First-principles data

Within DFT-r2SCAN, orthorhombic Zn₃₆Nd₆Ba₁₁Na (space group Imm2, No. 44) is found to have a mass per unit volume of 5.83 g/cm3, a signed distance to the hull of all other phases (positive above) of 20 meV per atom and a DOS at E_F of 0.68 per eV per atom. Within DFT-r2SCAN, trigonal SmLa₃O₆ (space group P3m1, No. 156) is found to have a formation energy from the elements of -3.69 eV/atom. Si2H4O(OH)Cl (space group P21) was studied in r2SCAN+rVV10, where its average volume per atom equals 13.2 Å³ per atom. rhombohedral WTl₃O₃F₃ (space group R3, No. 146) was studied in r2SCAN+rVV10, where its net magnetic moment μ equals 0.00 Bohr magnetons per atom. Within r2SCAN+rVV10, CaPdF6 (space group R-3) is found to have a B_0 of 32 GPa. Within DFT-HSE06, CsMgBr3 (space group Pm-3m) is found to have a calculated band-gap energy of 3.90 eV. Sc3TiCo2 (space group Fd-3m) was studied in DFT-r2SCAN, where its average volume per atom equals 17.1 Å³ per atom. Within DFT-PBE, Hf3(BO3)4 (space group R-3) is found to have a net magnetic moment μ of 0.00 Bohr magnetons per atom. Within DFT-HSE06, monoclinic KNaFeO₅P (space group P2₁/m, No. 11) is found to have a maximum atomic magnetic moment μ_max of 3.71 μ_B, a spontaneous magnetization of 0.00 T and a FM stabilisation energy against the most favourable competing order of -248 meV per magnetic atom. cubic MnBa₂TeO₆ (space group Fm3̄m, No. 225) (transition: Néel) was studied in r2SCAN+U+rVV10 fit to orders, Monte Carlo, where its T_N (fit to magnetic configurations) equals 28 K. Measurements on it find a Néel temperature of 20 K. WCoSi (space group Cmcm) was studied in DFT-r2SCAN, where its net magnetic moment μ equals 0.00 Bohr magnetons per atom. Within DFT-r2SCAN, tetragonal GaCr₅Ge₂ (space group I4/mcm, No. 140) is found to have a mass per unit volume of 6.72 g/cm3, a signed distance to the hull of all other phases (positive above) of -21 meV per atom, an atomization energy per atom of 3.56 eV/atom and a DOS at E_F of 0.58 per eV per atom.